How well do first-principles methods describe GdMgCu (P-62m)?

### Net moment
| source | value | notes |
|---|---|---|
| r2SCAN | 2.67 μB/atom | calculated |
| lab | 2.433 μB | saturation moment per atom, powder, 3 K, vibrating-sample magnetometry at 80 kOe |